DFT results

tungsten(IV) sulfide, ultrathin sheet, +2% uniaxial strain in its plane, at right angles to a shortest lattice vector, other dimensions held / DFT (PBEsol) / VBM depth below vacuum 5.75 eV
Zr3Si3N8 (space group Pm) / DFT (PBE) / crystallographic density Dx 4.089 g/cm3 / average nearest-neighbor distance ⟨dNN⟩ 1.835 Å / a 7.987 Å / unit-cell parameter b 3.178 Å / c 8.384 Å / conventional-cell β 116.3 degrees
Cd3Zn3S5Se (space group Cm), -0.5% biaxial strain in the (001) plane / PET-OMAD-S (machine-learned potential) / strain energy per atom 0.329 meV per atom / direction-averaged in-plane stress σip (positive for tension) -0.489 GPa
Ni4N (space group P-43m), +2% biaxial strain in the (001) plane / DFT (PBE) / D(E) averaged from about 0.2 eV below to about 0.2 eV above EF 0.919 states/eV per atom / strain energy per atom 0.344 meV per atom / direction-averaged in-plane stress σip (positive for tension) 0.219 GPa
rubidium trifluorocadmate (space group Pm-3m), -1.5% biaxial strain in the (110) plane / HSE06@PBE / calculated smallest direct gap 6.637 eV
TiSnS4 (space group Pc), +1.2% biaxial strain in the (001) plane / DFT (PBEsol) / a 6.009 Å / unit-cell parameter b 6.381 Å / c 6.109 Å / crystallographic density Dx 4.233 g/cm3 / average nearest-neighbor distance ⟨dNN⟩ 2.455 Å / shortest center-to-vertex distance in the Ti coordination polyhedron 2.377 Å
AlIn3NSb3 (space group R3m) / DFT-LDA (remark: without LO-TO splitting) / top zone-centre optical mode 596 1/cm
Cd4SSe2Te (space group P3m1), -1% biaxial strain in the (0001) plane / r2SCAN meta-GGA / a 4.329 Å / c 14.39 Å / crystallographic density Dx 5.456 g/cm3 / average nearest-neighbor distance ⟨dNN⟩ 2.634 Å / shortest center-to-vertex distance in the Te coordination polyhedron 2.766 Å / longest Te–neighbour distance in the first coordination sphere 2.829 Å
Ge2SiN4 (space group P2_1/m) / DFT-LDA / V/N 11.5 A^3/atom
Al3InN4 (space group Cm), -1.5% uniaxial strain along [010] / mBJ / calculated energy band gap 3.13 eV
HfZn2Al (space group P4/mmm) / DFT (PBEsol) / Debye temperature from elastic constants 386.1 K
MoWS4 (space group P-6m2), -2% biaxial strain in the (0001) plane / optB88-vdW / V/N 17.9 A^3/atom
HfZrWMo3 (space group R3m), +1.5% biaxial strain in the (0001) plane / DFT (PBEsol) / V/N 18.0 A^3/atom
PbGe2SnTe5 (space group P3m1), -1% biaxial strain in the (0001) plane / rev-vdW-DF2 / a 4.232 Å / c 17.43 Å / crystallographic density Dx 6.813 g/cm3 / average nearest-neighbor distance ⟨dNN⟩ 2.960 Å / shortest center-to-vertex distance in the Pb coordination polyhedron 3.027 Å / longest Pb–neighbour distance in the first coordination sphere 3.027 Å
1T-titanium(IV) selenide, +0.5% biaxial strain in the (0001) plane / DFT-LDA / D(E) averaged from about 0.2 eV below to about 0.2 eV above EF 0.324 states/eV per atom / ⟨vF⟩ 4.160 10⁵ m/s
SnGe3 (space group P-3m1), +1.6% biaxial strain in the (0001) plane / GFN1-xTB (tight binding) / strain energy per atom 4.458 meV per atom / direction-averaged in-plane stress σip (positive for tension) 1.603 GPa
zinc-blende copper monobromide, -0.8% uniaxial strain along [110] / GFN1-xTB (tight binding) / lowest zone-centre optic mode frequency (negative when imaginary) 168.2 1/cm
Ba2TiSnO6 (space group P4/mmm) / rigid-ion Morse (force field) / V/N 13.4 A^3/atom
Ca3BN2Br3 (space group R32), +3% biaxial strain in the (0001) plane / r2SCAN meta-GGA / V/N 25.7 A^3/atom
cassiterite (tin(IV) oxide), +1% biaxial strain in the (001) plane / MACE-MPA-0 (machine-learned potential) (remark: without LO-TO splitting) / top zone-centre optical mode 690 1/cm; vs measured: unstrained SnO2 (rutile, P42/mnm): highest zone-centre phonon = 779.2 cm⁻¹ (powder, Raman)
LuAl2BO6 (space group R32) / DFT (PBE) / calculated energy band gap 3.25 eV
Ta4BC (space group I422) / DFT (PBEsol) / V/N 13.0 A^3/atom
MnCoNi2 (space group Pmm2), -4.5% biaxial strain in the (001) plane / PET-OMat-S (machine-learned potential) / strain energy per atom 34.58 meV per atom / direction-averaged in-plane stress σip (positive for tension) -12.39 GPa
WReS3Te (space group P3m1) / DFT-LDA / D(E) averaged from about 0.2 eV below to about 0.2 eV above EF 0.471 states/eV per atom / largest local magnetic moment (spin contribution) 0.000 Bohr magnetons
SnSi3C2Ge2 (space group Pm) / SevenNet-l3i5 (machine-learned potential) (remark: doubtful: it relaxed to a cell whose proportions differ from the given one's by over 8%) / V/N 16.9 A^3/atom
MnFePt6 (space group P4/mmm) / DFT (PBEsol) / crystallographic density Dx 18.34 g/cm3 / average nearest-neighbor distance ⟨dNN⟩ 2.727 Å / a 3.871 Å / c 7.739 Å / average nearest-neighbor distance at the 12-coordinate Pt site 2.737 Å
L12 PtNi3 (space group Pm-3m) / vdW-DF-cx / lowest zone-centre optic mode frequency (negative when imaginary) 174.9 1/cm
zirconium silicon telluride (space group P4/nmm), -1% uniaxial strain along [110] / PET-OMAD-S+D3(BJ) (machine-learned potential) / lowest zone-centre optic mode frequency (negative when imaginary) 99.17 1/cm
ZnCo3C (space group Pm-3m), spins alternating (111) planes / DFT (PBEsol) / V/N 10.1 A^3/atom
GeSiO4 (space group C2) / AM05 / calculated energy band gap 3.97 eV
CdHgS2 (space group P-4m2), -2% uniaxial strain along [110] / MACE-MPA-0 (machine-learned potential) (remark: without LO-TO splitting) / top zone-centre optical mode 258 1/cm
cubic lanthanum aluminum oxide, +2% biaxial strain in the (111) plane / PBE+D4 / V/N 11.2 A^3/atom; vs measured: unstrained LaAlO3 (Pm-3m): volume = 11.08 Å³/atom (diffraction)